Computed values

B2 RuSc by DFT-PBEsol -> volume 15.9 Å³ per atom [measured: volume = 16.43 Å³/atom (diffraction)]
HgZnS2 (space group P3m1) by PET-MAD-S 1.6 (machine-learned potential) (remark: without LO-TO splitting) -> highest zone-center phonon frequency 323 cm⁻¹
half-Heusler PdSbSc by GW (G0W0 from PBEsol) -> computed band gap 0.45 eV [measured: band gap = 0.23 eV]
AlB2-type B2Y (space group P6/mmm), -0.75% (10-10) biaxial strain by DFT-PBEsol -> density of states within about 0.2 eV of the Fermi level 0.327 states/eV per atom, mean Fermi velocity 5.992 10⁵ m/s, Drude plasma energy (mean over directions) 5.274 eV, resistivity times mean free path, ρλ (mean over directions) 11.19 10⁻¹⁶ Ω m², energy relative to the unstrained cell 1.774 meV/atom, mean in-plane stress, positive in tension -3.311 GPa
hexagonal close-packed Ti by PET-OMat-S (machine-learned potential) -> shear modulus (Hill average) 60.31 GPa, Young's modulus (Hill average) 152.5 GPa, elastic constant C11 196.1 GPa, elastic constant C12 45.57 GPa, elastic constant C13 72.09 GPa, elastic constant C33 202.6 GPa [measured: shear modulus = 45.6 GPa (α), Young's modulus = 107 GPa (α (hcp), 298 K), C11 = 162.4 GPa (single crystal, 300 K), C12 = 92 GPa (hcp alpha, single crystal, ultrasonic), C13 = 69 GPa (α, hexagonal close-packed, single crystal, 298 K, adiabatic), C33 = 189.4 GPa (hcp, single crystal, 73 K)]
delafossite CuO2Sc (space group R-3m) by HSE03 -> computed band gap 3.36 eV [measured: optical gap = 3.88 eV (3-layer polytype, powder, UV-vis absorption spectra)]
BN (space group P-6m2), -1.5% (0001) biaxial strain by rev-vdW-DF2 -> volume 8.6 Å³ per atom [measured: unstrained BN (F-43m): volume = 5.91 Å³/atom (diffraction)]
AlIn2N2Sb (space group I-4m2) by DFT (LDA) -> computed band gap 0.00 eV
KLiTe (space group P4/nmm), +2% uniaxial strain along [001] by PET-OMat-S (machine-learned potential) -> volume 30.7 Å³ per atom [measured: unstrained KLiTe (P4/nmm): volume = 30.12 Å³/atom (diffraction)]
Cl3INa4 (space group Pm-3m) by DFT (LDA) -> volume 23.5 Å³ per atom
MgPt (space group P-6m2) by PET-OMAD-S (machine-learned potential) -> volume 15.9 Å³ per atom
Al2N4ScY (space group P4mm) by DFT-PBEsol -> formation energy -1.47 eV per atom
stishovite (O2Si) (space group P42/mnm), at 8 GPa by GW (G0W0 from PBE) -> computed smallest direct gap 8.416 eV [measured: O2Si (P42/mnm) at ambient pressure: optical gap = 8.75 eV (single crystal, 290 K, optical absorption threshold)]
NaP3 (space group R-3m) by DFT (LDA) -> formation energy 0.33 eV per atom
CaTl (space group Pm-3m), on the lattice of CaHg by WC -> computed band gap 0.00 eV
defect chalcopyrite Ga2HgTe4 (space group I-4) by DFT-PBEsol -> elastic constant C13 25.49 GPa, elastic constant C33 47.69 GPa, elastic constant C44 25.39 GPa, Poisson's ratio (Hill average) 0.260, longitudinal speed of sound in a polycrystal 2.909 km/s, transverse speed of sound in a polycrystal 1.657 km/s